{"compound": "SnTiCaSrO6", "space_group": "Pmm2, No. 25", "method": "GGA-PBE", "calculated smallest direct gap [eV]": 3.585}
{"compound": "rutile (TiO2)", "system": "+1.2% biaxial strain in the (100) plane", "measured": "unstrained TiO2 (rutile, P42/mnm): smallest direct gap 3.2 eV", "method": "r²SCAN0", "calculated smallest direct gap [eV]": 4.381}
{"compound": "NbAlSr2O6", "space_group": "P4/mmm, No. 123", "method": "HSE03", "calculated smallest direct gap [eV]": 2.153}
{"compound": "Cd2MgS3", "space_group": "P6_3mc, No. 186", "system": "+1% biaxial strain in the (10-10) plane", "method": "LDA", "calculated smallest direct gap [eV]": 1.220}
{"compound": "LuSiGeNbO8", "space_group": "I-4m2, No. 119", "system": "at 4 GPa", "method": "HSE06+D3(BJ)-ATM", "calculated smallest direct gap [eV]": 4.746}
{"compound": "In4Te2SeS", "space_group": "Cm, No. 8", "method": "r²SCAN", "calculated smallest direct gap [eV]": 0.720}
{"compound": "Rb2Se3", "space_group": "Cmc21", "system": "-0.75% uniaxial strain along [010]", "method": "HSE06@PBE", "calculated smallest direct gap [eV]": 1.441}
{"compound": "AlGaInN3", "space_group": "Cc, No. 9", "method": "HSE06@PBE", "calculated smallest direct gap [eV]": 2.886}
{"compound": "LuLaSi2O7", "space_group": "C2, No. 5", "system": "on the lattice of YLuSi2O7", "method": "GGA-PBE", "calculated smallest direct gap [eV]": 5.077}
{"compound": "TaAlBa2O6", "space_group": "P4/mmm, No. 123", "method": "HSE06@PBE", "calculated smallest direct gap [eV]": 3.107}
{"compound": "Li2GeTeO6", "space_group": "R3", "system": "-1.5% biaxial strain in the (11-20) plane", "measured": "unstrained Li2GeTeO6 (R3): band gap 4.65 eV (powder, diffuse reflectance)", "method": "GW (G0W0@PBE)", "calculated smallest direct gap [eV]": 3.801}
{"compound": "Tl3AsSe3", "space_group": "R3m, No. 160", "system": "+2% biaxial strain in the (10-10) plane", "measured": "unstrained Tl3AsSe3 (R3m): band gap 1.3 eV", "method": "GW (G0W0@PBE)", "calculated smallest direct gap [eV]": 1.515}
{"compound": "InAl5As3P3", "space_group": "P1, No. 1", "system": "+3.6% uniaxial strain along [100], other dimensions held", "method": "PBE0@PBE", "calculated smallest direct gap [eV]": 2.995}
{"compound": "TiSiO4", "space_group": "Pnc2", "system": "-3% biaxial strain in the (001) plane", "method": "PBE0", "calculated smallest direct gap [eV]": 5.290}
{"compound": "MgZnSeTe", "space_group": "P3m1, No. 156", "method": "GLLB-SC", "calculated smallest direct gap [eV]": 1.197}
{"compound": "smithsonite (ZnCO3)", "system": "+2.25% biaxial strain in the (0001) plane", "method": "HSE06@PBE", "calculated smallest direct gap [eV]": 6.599}
{"compound": "GaLuO3", "space_group": "R3c, No. 161", "method": "HSE06@PBE", "calculated smallest direct gap [eV]": 5.740}
{"compound": "TaLaBa2O6", "space_group": "R-3, No. 148", "system": "+3% biaxial strain in the (0001) plane", "method": "GGA-PBEsol", "calculated smallest direct gap [eV]": 3.428}
{"compound": "Ga3P2As", "space_group": "P3m1", "system": "at 4 GPa", "method": "HSE06@PBE", "calculated smallest direct gap [eV]": 2.306}
{"compound": "In2AlP3", "space_group": "P3m1", "method": "HSE06@PBE", "calculated smallest direct gap [eV]": 1.974}
{"compound": "BiRbTe2", "space_group": "P6_3/mmc, No. 194", "method": "HSE06", "calculated smallest direct gap [eV]": 1.892}
{"compound": "InSi2NbO8", "space_group": "I-4m2", "method": "GGA-PBEsol", "calculated smallest direct gap [eV]": 3.201}
{"compound": "1T-HfSe2", "space_group": "P-3m1, No. 164", "measured": "smallest direct gap 2.02 eV (1T, reflectivity)", "method": "LDA (VWN)", "calculated smallest direct gap [eV]": 1.319}
{"compound": "AlNbAs2Br2", "system": "sheet, -1.6% biaxial strain in its plane", "method": "GGA-PBEsol", "calculated smallest direct gap [eV]": 0.673}